First-principles data

RbLiI<sub>2</sub>O<sub>6</sub> (Pm); r2SCAN (remark: without LO-TO splitting); top zone-centre optical mode 820 cm-1
HgCd6SeTe6 (R3m); r2SCAN0; theoretical min. direct gap 1.493 eV
La<sub>3</sub>Te<sub>2</sub>S (C2/m); PBEsol; DOS within ~0.4 eV of E<sub>F</sub> 0.646 states/eV per atom
PtAgCu<sub>2</sub> (Fm-3m); HSE03; theoretical band-gap energy 0.00 eV
HgScAu<sub>2</sub>Si<sub>2</sub> (P-6m2), +3% biaxial strain in the (0001) plane; WC; theoretical band-gap energy 0.00 eV
Ta<sub>8</sub>Hg (I4/mmm); PET-MAD-S 1.6 (machine-learned potential); ΔH<sub>f</sub> 0.05 eV per atom
GaAl<sub>3</sub>P<sub>3</sub>Sb (Pmm2); PET-MAD-S 1.6 (machine-learned potential); mean atomic volume 22.5 Å3/atom
TiPt<sub>3</sub>S<sub>8</sub> (P-3m1); r2SCAN+D3(BJ); mean atomic volume 18.9 Å3/atom
Ru<sub>2</sub>Ni (P-3m1), +0.8% biaxial strain in the (0001) plane; r2SCAN; DOS within ~0.2 eV of E<sub>F</sub> 1.364 states/eV per atom; mean carrier speed at the Fermi energy 3.730 10⁵ m/s; direction-averaged Drude plasma frequency 7.443 eV; ab-plane unscreened plasma frequency 8.031 eV; Drude ħω_p (c-axis component) 6.097 eV; (ρλ)_avg over directions 4.419 10⁻¹⁶ Ω m²
zinc tungstate (P2/c), +2% uniaxial strain along [010], other dimensions held; HSE06; theoretical min. direct gap 4.539 eV; strain energy 2.342 meV atom⁻¹; applied uniaxial stress (σ > 0 for tension) 3.324 GPa
Sr<sub>3</sub>Ag<sub>2</sub>Zn<sub>2</sub>P<sub>4</sub> (P-3m1); r2SCAN; mean atomic volume 22.3 Å3/atom
ordered AlP<sub>0.5</sub>As<sub>0.5</sub> (Pmc2<sub>1</sub>), at 6 GPa; DD-RSH-CAM; theoretical min. direct gap 2.512 eV
Rh<sub>5</sub>Au (P4/mmm), on the lattice of Pt5Au; PET-OMat-S (machine-learned potential); lowest q = 0 optical phonon frequency ν<sub>opt</sub> (minus sign if imaginary) 52.77 cm-1
SrAg<sub>5</sub> (P6/mmm), +1.5% biaxial strain in the (11-20) plane; PBEsol (remark: without LO-TO splitting); top zone-centre optical mode 198 cm-1
NbZrCN (Pmm2); r2SCAN-L; ΔH<sub>f</sub> -1.15 eV per atom
ordered Zr<sub>0.5</sub>Ti<sub>1.5</sub>Ge (I4mm); r2SCAN+D3(BJ)-ATM; mean atomic volume 17.0 Å3/atom
Zn4SSe2Te (P3m1); CAM-B3LYP; theoretical min. direct gap 3.931 eV
Ti<sub>2</sub>NbV<sub>2</sub>Fe (C2/m), -3% biaxial strain in the (100) plane; HSE06; theoretical band-gap energy 0.00 eV
zinc-blende CdTe (F-43m), +1.5% uniaxial strain along [110]; r2SCAN+D4; mean atomic volume 35.0 Å3/atom; vs observed: unstrained CdTe (F-43m): volume = 34.01 Å³/atom (diffraction)
Ba<sub>3</sub>Cd<sub>3</sub>SbAs<sub>2</sub>H<sub>3</sub> (R3); PET-OMAD-S (machine-learned potential); lowest q = 0 optical phonon frequency ν<sub>opt</sub> (minus sign if imaginary) 51.54 cm-1
SrRh2B2N (I4/mmm), at 2.5 GPa; r2SCAN; DOS within ~0.2 eV of E<sub>F</sub> 0.226 states/eV per atom
D019 Fe<sub>3</sub>Ga, +1.6% uniaxial strain along [0001], other dimensions held; HSE06 (remark: doubtful); lowest q = 0 optical phonon frequency ν<sub>opt</sub> (minus sign if imaginary) 80.81 cm-1
Al<sub>6</sub>WO<sub>12</sub> (R-3); MS1 (remark: doubtful); electron effective mass 6.34 m0
SrLiSi (P6<sub>3</sub>/mmc); r2SCAN; mean atomic volume 25.0 Å3/atom
GaBP<sub>2</sub> (P-4m2); r2SCAN; directionally averaged hole effective mass (harmonic mean) 0.244 m0
Rh<sub>5</sub>Pt (P4/mmm), on the lattice of Pd5Pt; HSEsol (remark: doubtful: it relaxed to a cell whose proportions differ from the given one's by over 8%); theoretical band-gap energy 0.00 eV
Ga8TeSe7 (P3m1), +1.5% uniaxial strain along [11-20], other dimensions held; B3LYP+SOC; theoretical band-gap energy 1.36 eV
La<sub>2</sub>AsTe (P4/mmm), on the lattice of La2AsSe; AM05 (remark: without LO-TO splitting); top zone-centre optical mode 211 cm-1
AgTe<sub>2</sub>S (Cm); HSE06; mean atomic volume 26.8 Å3/atom
monoclinic ordered TiS0.5Se0.5Te (Pm); rSCAN (remark: doubtful: it includes the strain energy of another functional's geometry); ΔH<sub>f</sub> -1.13 eV per atom
massicot (lead monoxide); LDA (remark: without LO-TO splitting); top zone-centre optical mode 424 cm-1
rock-salt SnTe (Fm-3m); LDA; mean atomic volume 30.3 Å3/atom; vs observed: volume = 31.55 Å³/atom (diffraction)